Formula, Symmetry, Case, Functional, Calculated electronic band gap [eV], measured
wurtzite-kesterite Ag₂ZnSiS₄, -, +1.5% biaxial strain in the (010) plane, DD-r²SCANH+SOC, 3.32, "unstrained Ag2ZnSiS4 (monoclinic, Pc): band gap 3.28 eV (direct)"
monoclinic NbOI₂ (niobium oxydiiodide), No. 5, -, DFT (PBEsol), 0.76, "NbOI2 (C2): optical gap 1.74 eV (nanostructure, 100 nm, optical absorption)"